Computed values

| formula | symmetry | system | theory | remark | result | experimental value |
|---|---|---|---|---|---|---|
| alpha-bismuth triborate | - | - | GW (G0W0@PBE) | - | calculated bandgap energy 5.79 eV | band gap = 4.55 eV (single crystal) |
| SnPbSSe | P4/mmm | - | LDA | - | mean atomic volume 25.5 A^3/atom | - |
| NiCoK2F6 | P4/mmm | +1% isotropic strain within the (001) plane | PBEsol | doubtful: the cells may be in different spin or electronic states, so their differences needn't come from the stated change | magnetic moment 0.50 μ_B/atom | - |
| Sn3SiGe5C9 | P31m | +2% biaxial strain parallel to (0001), zero out-of-plane strain | PBEsol | doubtful | strain energy per atom 12.76 meV per atom | - |